Within DFT (PBEsol), B2 FeTi is found to have a density of states within about 0.2 eV of the Fermi energy of 0.311 states/eV per atom and an average vF of 4.054 10⁵ m/s.
The (001) facet of MoWC (P2₁/c, monoclinic) (12.1-Å-thick slab) was studied in DFT (LDA), where its density of states within about 0.2 eV of the Fermi energy equals 0.574 states/eV per atom.
The (112̄0) facet of CrAgTe₂ (P3̄m1, trigonal) (6.3-Å-thick slab) was studied in AM05, where its density of states within about 0.2 eV of the Fermi energy equals 0.286 states/eV per atom, its spin polarization P close to the Fermi level equals 77.52 % and its maximum spin magnetic moment on a single atom equals 3.290 Bohr magnetons.
Within DFT (LDA), the (112̄0) facet of CuAl (P6̄m2, hexagonal) (5.5-Å-thick slab) (remark: doubtful) is found to have a density of states within about 0.2 eV of the Fermi energy of 0.468 states/eV per atom.
The (100) facet of MoP₂ (molybdenum diphosphide) (C2/m, monoclinic) (7.4-Å-thick slab) was studied in DFT (PBE), where its density of states within about 0.2 eV of the Fermi energy equals 0.472 states/eV per atom.
Within DFT (PBE), the (110) facet of rocksalt niobium carbide (12.6-Å-thick slab) is found to have a density of states within about 0.2 eV of the Fermi energy of 0.439 states/eV per atom.
Within DFT (PBE), the (112̄0) facet of NiCoAs₂ (P3̄m1, trigonal) (5.4-Å-thick slab) is found to have a density of states within about 0.2 eV of the Fermi energy of 0.792 states/eV per atom.
Within DFT (PBE), a slab model of the (100) surface of VO₂ (vanadium dioxide) (approx. thickness 9 Å, S instead of the outermost O) is found to have a density of states within about 0.2 eV of the Fermi energy of 0.384 states/eV per atom, a spin polarization P close to the Fermi level of 86.74 % and a maximum spin magnetic moment on a single atom of 1.039 Bohr magnetons.
Within DFT (PBEsol), the (11-20) surface of LiMoC2 (R-3m) (6.1 Å film) is found to have a density of states within about 0.2 eV of the Fermi energy of 0.294 states/eV per atom.
Within DFT (LDA), the (110) facet of L10 NiCo (10.3-Å-thick slab) is found to have a density of states within about 0.2 eV of the Fermi energy of 1.296 states/eV per atom, a spin polarization P close to the Fermi level of -77.27 % and a maximum spin magnetic moment on a single atom of 1.829 Bohr magnetons.
Within DFT (PBE), IrAgCo (Imm2, orthorhombic) is found to have a density of states within about 0.2 eV of the Fermi energy of 0.871 states/eV per atom, an average vF of 3.167 10⁵ m/s, a spin polarization P close to the Fermi level of -8.88 % and a maximum spin magnetic moment on a single atom of 1.623 Bohr magnetons.
The (110) surface of beta-LiPb (Pm-3m) (9.9 Å film) was studied in DFT (PBE), where its density of states within about 0.2 eV of the Fermi energy equals 0.465 states/eV per atom.
The (100) facet of CuLaSb₂ (P4/nmm, tetragonal) (6.6-Å-thick slab) was studied in DFT (r2SCAN) (remark: doubtful), where its density of states within about 0.2 eV of the Fermi energy equals 0.474 states/eV per atom.
The (001) surface of rock-salt ZrN (Fm-3m) (9.1 Å film) was studied in rVV10, where its density of states within about 0.2 eV of the Fermi energy equals 0.492 states/eV per atom.
Within DFT (PBEsol), a slab model of the (101̄0) surface of In₅Mg (thickness ≈ 10 Å, indexed as {11-20} in the underlying hexagonal cell) is found to have a density of states within about 0.2 eV of the Fermi energy of 0.482 states/eV per atom.
Within DFT (PBE), fct PtCo is found to have a density of states within about 0.2 eV of the Fermi energy of 1.081 states/eV per atom, an average vF of 3.919 10⁵ m/s, a spin polarization P close to the Fermi level of -62.46 % and a maximum spin magnetic moment on a single atom of 1.826 Bohr magnetons. Experiment gives PtCo (P4/mmm) an ordered moment of 1.7 μB (for Co, on a powder).
Within DFT (LDA), the (112̄0) facet of PdNi (R3̄m, rhombohedral) (7.9-Å-thick slab) is found to have a density of states within about 0.2 eV of the Fermi energy of 1.695 states/eV per atom, a spin polarization P close to the Fermi level of -69.78 % and a maximum spin magnetic moment on a single atom of 0.905 Bohr magnetons.
The (111) facet of L12 AgAu₃ (Pm3̄m, cubic) (4.7-Å-thick slab) was studied in DFT (r2SCAN), where its density of states within about 0.2 eV of the Fermi energy equals 0.282 states/eV per atom.
The (110) facet of Pt₂CoFe (Pmmm, orthorhombic) (6.6-Å-thick slab) was studied in DFT (PBE) (remark: doubtful), where its density of states within about 0.2 eV of the Fermi energy equals 1.010 states/eV per atom, its spin polarization P close to the Fermi level equals -62.52 % and its maximum spin magnetic moment on a single atom equals 3.133 Bohr magnetons.
Within BLYP, the (110) surface of B2 RuTi (Pm-3m) (6.5 Å film) is found to have a density of states within about 0.2 eV of the Fermi energy of 0.758 states/eV per atom.
A (001) film of HfTa2Ge2Si4 (about 13 Å thick (on the ordered crystal's own axes)) was studied in rSCAN, where its density of states within about 0.2 eV of the Fermi energy equals 0.433 states/eV per atom.
A slab model of the (111) surface of AuAg₃ (approx. thickness 7 Å, Cd instead of the outermost Ag) was studied in DFT (PBE), where its density of states within about 0.2 eV of the Fermi energy equals 0.325 states/eV per atom.
The (010) surface of CoAg2Cu (C2/m) (8.0 Å film) was studied in PW91, where its density of states within about 0.2 eV of the Fermi energy equals 0.785 states/eV per atom, its spin polarization P close to the Fermi level equals -60.05 % and its maximum spin magnetic moment on a single atom equals 1.812 Bohr magnetons.
Within DFT (r2SCAN), the (110) facet of Cd₂LaCa (Fm3̄m, cubic) (5.4-Å-thick slab) is found to have a density of states within about 0.2 eV of the Fermi energy of 0.679 states/eV per atom.